## Ca3MnNiO6 (space group R-3c), neutral Mn-on-Ni antisite, 44-atom cell
PBEsol+DMFT results
remark: not the ground state
largest lasting moment of a d shell in the paramagnet: 4.766 μB
largest instantaneous moment of a d shell: 4.789 μB

## orthorhombic VIr
r2SCAN+SOC results
energy of formation: -0.60 eV per atom

## tetragonal PdPtSi (space group #129)
MACE-MPA-0 (machine-learned potential) results
shear modulus (Hill average): 27.78 GPa
Young's modulus (Hill average): 79.29 GPa
elastic constant C11: 210.0 GPa
elastic constant C12: 163.0 GPa
elastic constant C13: 146.0 GPa
elastic constant C33: 317.8 GPa

## cubic Cs2KMoF6 (space group #225), Ba incorporated on the Cs sublattice, substituted fraction x = 1/6
r2SCAN+D3(BJ)-ATM results
net spin moment of the cell: 8 μB
largest spin moment on one atom: 1.949 μB

## orthorhombic Zr4N (space group #64)
PBEsol results
energy of formation: -0.82 eV per atom

## orthorhombic SnSb3 (space group #25), neutral interstitial H, 32-atom simulation cell, Sn-rich chemical potentials
LDA results
remark: doubtful: it includes the strain energy of another functional's geometry
defect formation energy: 0.39 eV

## rhombohedral La6IrO12 (space group #148), neutral La-site vacancy, 38 atoms/cell
r2SCAN+D3(BJ) results
computed gap between filled and empty levels: 0.164 eV

## tetragonal Hg7STe6 (space group #119), neutral Hg-site vacancy (site 1 of 4), 28 atoms/cell
r2SCAN results
remark: doubtful: the moment doesn't fit the electron count, so bands are partly filled on this k-mesh
net spin moment of the cell: 0.500 μB
largest spin moment on one atom: 0.069 μB

## orthorhombic SrRh2SiGe (space group #67), As incorporated on the Si sublattice, substituted fraction x = 1/6
rev-vdW-DF2 results
density of states within about 0.4 eV of the Fermi level: 0.559 states/eV per atom

## cubic palladium diselenide (space group #205), (010) slab, d_slab = 15.0 Å
HSE06 results
work function: 4.89 eV
measured: PdSe2 (puckered pentagonal layered, Pbca): work function 4.88 eV (film, 20 layers, Kelvin probe force microscopy)

## trigonal ordered Ga0.5Al0.5P0.75As0.25 (space group #156), (11-20) slab, d_slab = 9.7 Å
LDA results
remark: doubtful: it includes the strain energy of another functional's geometry
surface energy: 0.87 J/m²

## InCuGa2O4 (space group P-1), S substituting for O (site 2 of 4), 1 in 16
r2SCAN+rVV10 results
remark: doubtful: it includes the strain energy of another functional's geometry
substitution energy: 2.27 eV

## tetragonal TaPt8 (space group #139), (110) slab, d_slab = 5.9 Å
BEEF-vdW results
density of states within about 0.2 eV of the Fermi level: 0.956 states/eV per atom

## rhombohedral Pb3SnS3Se (space group #160), neutral S antisite on the Se site, 32 atoms/cell
vdW-DF-cx results
remark: doubtful: the cells may differ in a second way, such as a distortion that only some of them made, so their differences needn't come from the stated change
computed widest gap near the Fermi level: 0.314 eV
computed gap between filled and empty levels: 0.314 eV

## NdP (space group Fm-3m), Sc substituting for Nd, 1 in 16
SevenNet-l3i5 (machine-learned potential) results
substitution energy: 0.61 eV

## hexagonal La2CuZnSi2 (space group #187), (11-20) slab, d_slab = 6.2 Å
r2SCAN results
computed band gap: 0.00 eV